DFT results

TM run on antimony telluride (R-3c), -1% axial strain in the [1-100] direction finished: V/N = 35.5 Å³ per atom; vs experiment: unstrained Sb2Te3 (R-3m): volume = 31.97 Å³/atom (302 K, diffraction)
DFT (r2SCAN) run on TaNbSbO7F (Amm2) finished: V/N = 12.0 Å³ per atom
MGGAC run on VMo3S7Se (Cm) finished: electronic density of states near the Fermi level (within about 0.4 eV) = 0.278 states/eV per atom
DFT (LDA) run on Sr6AlGaO2 (I4/mmm) finished: electronic density of states near the Fermi level (within about 0.4 eV) = 0.712 states/eV per atom
DFT (r2SCAN) run on silver indium sulfide (P3m1) (remark: doubtful: the average over energy may be far from the value at the Fermi level itself, and can even change the other way) finished: electronic density of states near the Fermi level (within about 0.2 eV) = 0.142 states/eV per atom
r2SCAN+rVV10 run on C18H15ClF3NO (P1) (remark: doubtful) finished: hole effective mass mh* harmonically averaged over directions = 5.116 m₀
vdW-DF2 run on In2Al4AsPSb4 (Cm) finished: formation energy = -0.28 eV atom⁻¹
PET-OMat-S (machine-learned potential) run on Mn5Co3B8 (Cm) finished: formation energy = -0.43 eV atom⁻¹